{"formula": "Mo2Pt", "sg": "No. 155", "xc": "WC", "density of states within about 0.2 eV of the Fermi energy [states/eV per atom]": 0.836}
{"formula": "SiGe", "sg": "No. 9", "case": "under biaxial strain of -1% in the (010) plane", "xc": "PBEsol", "calculated bandgap [eV]": 0.31, "expt.": "Si0.5Ge0.5 (alloy, amorphous): optical gap = 1.45 eV (film, hydrogenated a-Si,Ge:H, about 50 at.% Ge, glow discharge, Tauc plot)"}
{"formula": "CrTaN2", "sg": "No. 123", "case": "ferromagnetic", "xc": "PBEsol", "density of states within about 0.4 eV of the Fermi energy [states/eV per atom]": 0.430, "spin polarisation near the Fermi level [%]": 9.90, "highest spin magnetic moment among all atomic sites [Bohr magnetons]": 2.316}
{"formula": "Si7C4Ge3", "sg": "No. 8", "xc": "PET-OMAD-S (machine-learned potential)", "ΔE_f [eV atom⁻¹]": 0.14}
{"formula": "TaMoN2", "sg": "No. 194", "xc": "PBEsol", "density of states within about 0.2 eV of the Fermi energy [states/eV per atom]": 0.330}
{"formula": "CuIn", "sg": "Pm-3m", "xc": "MACE-MPA-0 (machine-learned potential)", "cell volume per atom [A^3/atom]": 17.8}
{"formula": "B2AlAsSb2", "sg": "P3m1", "xc": "HSEsol", "calculated minimum direct band gap [eV]": 1.944}
{"formula": "In2Ga2N3As", "sg": "Cm", "xc": "PET-OMAD-S (machine-learned potential)", "remark": "without LO-TO splitting", "highest Γ-point phonon frequency [cm⁻¹]": 549}
{"formula": "Ga2SeTe2", "case": "sheet, on the lattice of Sc2SeTe2", "xc": "PBE", "density of states within about 0.2 eV of the Fermi energy [states/eV per atom]": 0.479}
{"formula": "Cu3Sn", "sg": "No. 194", "case": "under biaxial strain of -2% in the (0001) plane", "xc": "PET-OMat-S (machine-learned potential)", "strain energy [meV atom⁻¹]": 5.525, "average in-plane stress (tensile positive) [GPa]": -3.009}
{"formula": "Zr3O", "sg": "No. 182", "xc": "PBE", "cell volume per atom [A^3/atom]": 18.0, "expt.": "Zr3O (R-3c): volume = 17.83 Å³/atom (diffraction)"}
{"formula": "Bi2Sc2SeTe5", "case": "sheet", "xc": "LDA", "calculated bandgap [eV]": 0.90}
{"formula": "In2NI", "sg": "No. 160", "xc": "LDA", "calculated bandgap [eV]": 0.00}
{"formula": "AgAuGa2O4", "sg": "No. 187", "xc": "MACE-MPA-0 (machine-learned potential)", "remark": "without LO-TO splitting", "highest Γ-point phonon frequency [cm⁻¹]": 604}
{"formula": "Pb2CGe", "sg": "P3m1", "xc": "PBEsol", "ΔE_f [eV atom⁻¹]": 1.07}
{"formula": "CaMnO2", "sg": "No. 166", "case": "in the EuMnO2 lattice", "xc": "r2SCAN+rVV10", "magnetic moment per atom [μ_B/atom]": 1.25}
{"formula": "W2CrO9", "sg": "P4/mmm", "xc": "LAK", "density of states within about 0.4 eV of the Fermi energy [states/eV per atom]": 0.297, "highest spin magnetic moment among all atomic sites [Bohr magnetons]": 1.501}
{"formula": "SnSiO4", "sg": "No. 113", "xc": "HSE06@PBE", "calculated bandgap [eV]": 3.58}
{"formula": "cubic niobium(III) nitride", "case": "under an applied pressure of 1.5 GPa", "xc": "PBEsol", "density of states within about 0.2 eV of the Fermi energy [states/eV per atom]": 0.476, "average Fermi velocity [10⁵ m/s]": 8.484}
{"formula": "InGaAsSb", "sg": "No. 25", "xc": "PET-OMat-S (machine-learned potential)", "bulk modulus K [GPa]": 45}
{"formula": "MgAuP", "sg": "P-62m", "xc": "LDA", "ΔE_f [eV atom⁻¹]": -0.34}
{"formula": "Ru2CoIrSi8", "sg": "No. 160", "case": "under an applied pressure of 12 GPa", "xc": "PET-MAD-S 1.6 (machine-learned potential)", "cell volume per atom [A^3/atom]": 13.6}
{"formula": "ZrNCl (zirconium chloronitride)", "case": "freestanding sheet", "xc": "WC", "ionization energy [eV]": 6.30}
{"formula": "body-centered cubic copper", "case": "under an applied pressure of 9 GPa", "xc": "PBE", "cell volume per atom [A^3/atom]": 11.4, "expt.": "Cu (Fm-3m) at ambient pressure: volume = 11.60 Å³/atom (diffraction)"}